Simulation summary

RhInLi₂O₄ (P2/m) by r2SCAN shifted to the HSE06 gap -> refractive index along a* (λ = 589 nm) 2.08, index of refraction along c at a wavelength of 589 nm 2.19, b-axis refractive index at 589 nm 2.28
Pb₂CuO₂H₂Cl₃ (I4₁/acd) by r2SCAN+rVV10 shifted to the HSE06 gap -> ordinary refractive index at 589 nm 2.08, index of refraction along c at a wavelength of 589 nm 2.09
C₃H₁₄FInN₂O₆P₂ (P1̄) by r2SCAN+rVV10 shifted to the HSE06 gap -> refractive index at 589 nm for light polarized at 41° to b 1.59, refractive index at 589 nm for light polarized at 50° to b 1.60, refractive index at 40° from [001] at a wavelength of 589 nm 1.61
Al₂MgTe₄ (I4̄) by r2SCAN+rVV10 shifted to the HSE06 gap -> ordinary refractive index at 589 nm 2.73, index of refraction along c at a wavelength of 589 nm 2.76
PaRbCl₅ (C2/c) by r2SCAN+rVV10 shifted to the HSE06 gap -> refractive index at 18° from [001] at a wavelength of 589 nm 1.67, b-axis refractive index at 589 nm 1.73, n(589 nm) at 43° from the a axis 1.73
barium metaniobate (P3̄1m) by r2SCAN shifted to the HSE06 gap -> ordinary refractive index at 589 nm 2.08, index of refraction along c at a wavelength of 589 nm 1.99
Be₂MgBr₆ (C2/c) by r2SCAN+rVV10 shifted to the HSE06 gap -> refractive index at 56° from [001] at a wavelength of 589 nm 1.83, b-axis refractive index at 589 nm 1.83, n(589 nm) at 32° from the a axis 1.85
HoPmNa₂Se₄ (P2/m) by r2SCAN+rVV10 shifted to the HSE06 gap -> index of refraction at 589 nm for light polarized perpendicular to the ab-plane 2.43, b-axis refractive index at 589 nm 2.62, index of refraction along a at a wavelength of 589 nm 2.62
NbKCs₂Te₄ (I4̄2m) by r2SCAN+rVV10 shifted to the HSE06 gap -> ordinary refractive index at 589 nm 2.90, index of refraction along c at a wavelength of 589 nm 2.97
CaGeN₂ (Pna2₁) by r2SCAN shifted to the HSE06 gap -> index of refraction along a at a wavelength of 589 nm 2.24, b-axis refractive index at 589 nm 2.28, index of refraction along c at a wavelength of 589 nm 2.22
Ta₃PoI₇ (P3m1) by r2SCAN+rVV10 shifted to the HSE06 gap -> ordinary refractive index at 589 nm 3.15, index of refraction along c at a wavelength of 589 nm 3.28
aluminium vanadate (P1̄) by r2SCAN shifted to the HSE06 gap -> n(589 nm) at 31° from the a axis 1.99, refractive index at 589 nm for light polarized at 45° to b 2.03, index of refraction at 589 nm along another principal axis inclined at 45° to b 2.08
orthorhombic bismuth(III) sulfide by r2SCAN+rVV10 shifted to the HSE06 gap -> index of refraction along a at a wavelength of 589 nm 3.84, b-axis refractive index at 589 nm 4.21, index of refraction along c at a wavelength of 589 nm 4.38
mercury(I) sulfate (P2/c) by r2SCAN+rVV10 shifted to the HSE06 gap -> refractive index at 16° from [001] at a wavelength of 589 nm 1.90, b-axis refractive index at 589 nm 1.91, n(589 nm) at 13° from the a axis 2.26 [measured: refractive index = 1.796 (at 589 nm, least principal value)]
C7H16N2O4S (P-1) by r2SCAN+rVV10 shifted to the HSE06 gap -> n(589 nm) at 50° from the a axis 1.61, refractive index at 589 nm for light polarized at 38° to b 1.62, refractive index at 33° from [001] at a wavelength of 589 nm 1.64
CoBiF₅ (C2/c) by r2SCAN+U shifted to the HSE06 gap -> b-axis refractive index at 589 nm 1.65, index of refraction along c at a wavelength of 589 nm 1.65, refractive index along a* (λ = 589 nm) 1.69
CrZnBiO₅ (P2₁/c) by r2SCAN+U shifted to the HSE06 gap -> refractive index along a* (λ = 589 nm) 2.43, index of refraction along c at a wavelength of 589 nm 2.85, b-axis refractive index at 589 nm 3.41
Rb₂SrC₂O₆ (R3̄m) by r2SCAN shifted to the HSE06 gap -> ordinary refractive index at 589 nm 1.64, index of refraction along c at a wavelength of 589 nm 1.50
Sn₄Sr₄O₁₁ (P1) by r2SCAN shifted to the HSE06 gap -> refractive index approximately perpendicular to (001) at a wavelength of 589 nm 2.18, n(589 nm) at 41° from the a axis 2.69, refractive index at 589 nm for light polarized at 43° to b 3.24
AsTeBr (P3m1) by r2SCAN+rVV10 shifted to the HSE06 gap -> ordinary refractive index at 589 nm 5.16, index of refraction along c at a wavelength of 589 nm 3.86
4H-silicon carbide by r2SCAN shifted to the HSE06 gap -> ordinary refractive index at 589 nm 2.55, index of refraction along c at a wavelength of 589 nm 2.60 [measured: refractive index = 2.6335 (4-layer polytype, at 691 nm, in the basal plane, 300 K, Shaffer's dispersion data), refractive index = 2.7771 (4H, at 467 nm, along c, prism)]
ZrRb₂Br₄F₂ (C2/m) by r2SCAN+rVV10 shifted to the HSE06 gap -> n(589 nm) at 11° from the a axis 1.68, b-axis refractive index at 589 nm 1.85, refractive index at 52° from [001] at a wavelength of 589 nm 1.86
chalcopyrite silver gallium telluride by r2SCAN+rVV10 shifted to the HSE06 gap -> ordinary refractive index at 589 nm 3.73, index of refraction along c at a wavelength of 589 nm 3.72 [measured: refractive index = 3 (infrared refractive index)]
C₁₃H₁₅F₅OZn (P1̄) by r2SCAN+rVV10 shifted to the HSE06 gap -> refractive index at 26° from [001] at a wavelength of 589 nm 1.52, n(589 nm) at 4° from the a axis 1.69, refractive index at 589 nm for light polarized at 48° to b 1.72
NpTl₃Br₂F₆ (P3̄m1) by r2SCAN shifted to the HSE06 gap -> ordinary refractive index at 589 nm 2.03, index of refraction along c at a wavelength of 589 nm 2.11
C₁₆H₁₄N₄O₆ (C2/c) by r2SCAN+rVV10 shifted to the HSE06 gap -> n(589 nm) at 32° from the a axis 1.54, refractive index at 17° from [001] at a wavelength of 589 nm 2.05, b-axis refractive index at 589 nm 2.19
MoKCsBr₆ (P312) by r2SCAN+U+rVV10 shifted to the HSE06 gap -> ordinary refractive index at 589 nm 2.34, index of refraction along c at a wavelength of 589 nm 1.44
USr₂NaF₈ (I4/mmm) by r2SCAN+U shifted to the HSE06 gap -> ordinary refractive index at 589 nm 1.52, index of refraction along c at a wavelength of 589 nm 1.53
CuBaSeF (P4/nmm) by r2SCAN shifted to the HSE06 gap -> ordinary refractive index at 589 nm 2.52, index of refraction along c at a wavelength of 589 nm 2.30
NaH₃F₄ (R3̄c) by r2SCAN shifted to the HSE06 gap -> ordinary refractive index at 589 nm 1.33, index of refraction along c at a wavelength of 589 nm 1.27
YbK₂I₄ (I4/mmm) by r2SCAN shifted to the HSE06 gap + SOC -> ordinary refractive index at 589 nm 1.84, index of refraction along c at a wavelength of 589 nm 1.77
Bi₂CaSrLi₂ (P3̄m1) by r2SCAN+rVV10 shifted to the HSE06 gap -> ordinary refractive index at 589 nm 4.28, index of refraction along c at a wavelength of 589 nm 4.14